Formula  Symmetry  System  measured  Functional  Remark  Result
ordered CdSe0.25Te0.75  P-4m2  -  -  TASK  -  computed lowest direct bandgap 1.807 eV
Cl6STl2  Fm-3m  using the Cs2SCl6 cell parameters  -  HSE06 hybrid DFT  -  computed lowest direct bandgap 3.237 eV
BiNaO6Ti2  R3  -  Na0.5Bi0.5TiO3 (alloy, R3c): optical gap = 3.03 eV (ceramic, UV-visible)  HSE06 hybrid DFT  -  computed lowest direct bandgap 4.153 eV
Cd3Hg2SeTe4  I-4m2  -  -  DFT-LDA  -  computed lowest direct bandgap 0.153 eV
lithium niobate-type zinc metagermanate  -  [1-100]–[11-20] shear strain: +1.8%  -  N12  -  computed lowest direct bandgap 2.064 eV
AuH5Rb2  I4mm  +3.6% biaxial strain parallel to (001)  -  GW (G0W0@r2SCAN)  -  computed lowest direct bandgap 3.794 eV
CdMgS4Zn2  P-42m  +1% biaxial strain parallel to (001)  -  mBEEF  -  computed lowest direct bandgap 2.830 eV
Ca2ISb  R-3m  -  -  HSE06 hybrid DFT  -  computed lowest direct bandgap 2.190 eV; hole conductivity effective mass (directional harmonic mean) 0.488 m₀
Br2Cl4HfRb2  I4/mmm  -  -  DFT (PBEsol)  -  computed lowest direct bandgap 3.526 eV
Zr3Pd4As4  I-42m  -  -  DD-r2SCANH  -  computed lowest direct bandgap 1.173 eV
Ag2KPSe4  I-42m  using the KAg2PS4 cell parameters  -  r2SCAN+D4  -  computed lowest direct bandgap 0.919 eV
Ge5Si  P3m1  +0.8% uniaxial strain parallel to [0001]  -  PBEsol+SOC  -  computed lowest direct bandgap 0.205 eV
Pb3Se4Sr  Cmmm  using the SrPb3S4 cell parameters  -  RS-DDH  -  computed lowest direct bandgap 0.734 eV
Sr2Hf3S8  C2/m  at 4 GPa  -  HSE06 hybrid DFT  -  computed lowest direct bandgap 2.599 eV
AgAlSeTe  I212121  -  -  DFT (PBEsol)  -  computed lowest direct bandgap 0.960 eV
PbPtZr  F-43m  using the ZrPtSn cell parameters  -  HSE06 hybrid DFT  -  computed lowest direct bandgap 2.104 eV
ordered In0.5Al0.5N  R3m  -  In0.5Al0.5N (alloy, wurtzite, P63mc): optical gap = 2.56 eV (film, sputtered on sapphire, degenerate n-type 10^20-10^21 cm-3, Burstein-Moss shifted)  evGW0@r2SCAN  -  computed lowest direct bandgap 2.049 eV
Pb3Ge2Se2Te3  Imm2  on the lattice of Pb3Sn2Se2Te3  -  HSE06 hybrid DFT  -  computed lowest direct bandgap 0.957 eV
CsLuSe2  P-3m1  -  -  DFT-LDA  -  computed lowest direct bandgap 1.629 eV
S4SnTi  P2221  -  -  HSE06 hybrid DFT  -  computed lowest direct bandgap 2.722 eV
Cs2SrMgI2Br4  I4/mmm  -  -  HSE06 hybrid DFT  -  computed lowest direct bandgap 4.758 eV; hole conductivity effective mass (directional harmonic mean) 1.167 m₀
ordered BaS0.5Se0.5  R3m  -  -  LC-ωPBE  -  computed lowest direct bandgap 8.094 eV
ordered Cd0.5Hg0.5Se  Cm  +1.5% biaxial strain in (001), no Poisson relaxation  -  r2SCAN meta-GGA  doubtful: the gap is so narrow that the bands may be crossed or inverted  computed lowest direct bandgap 0.127 eV
C2NaO2  C2/m  -  -  HSE06 hybrid DFT  -  computed lowest direct bandgap 3.813 eV
r-boron nitride  R3m  +2% uniaxial strain parallel to [11-20]  BN (hexagonal (h-BN), P63/mmc): smallest direct gap = 6.45 eV (film, doped, 300 K, photocurrent excitation spectroscopy)  DD-RSH-CAM  -  computed lowest direct bandgap 7.180 eV
AsBrS  P63mc  -  -  DD-PBE0  -  computed lowest direct bandgap 2.007 eV
AlO6Pb2Ta  Fm-3m  -1% biaxial strain parallel to (001)  -  HSE06 hybrid DFT  -  computed lowest direct bandgap 3.676 eV; strain energy per atom 2.518 meV/atom; half-trace of the in-plane stress tensor (compression negative) -3.150 GPa
wolframite-type indium vanadate  -  +1.5% biaxial strain parallel to (001)  -  r2SCAN+rVV10  -  computed lowest direct bandgap 1.988 eV
ordered CdS0.5Se0.5  P-4m2  -  -  GW (G0W0@PBEsol)  -  computed lowest direct bandgap 1.357 eV
AsRhTi  F-43m  -1% uniaxial strain parallel to [111]  -  B1WC  -  computed lowest direct bandgap 2.609 eV
As4BeGe2Mg  I-4  -  -  BEEF-vdW  -  computed lowest direct bandgap 0.565 eV
COScY  P63mc  -  -  HSE06 hybrid DFT  -  computed lowest direct bandgap 2.163 eV; hole conductivity effective mass (directional harmonic mean) 1.099 m₀; G_H 71.30 GPa; E_Hill 183.4 GPa; elastic stiffness coefficient c11 239.3 GPa; elastic stiffness coefficient c12 89.20 GPa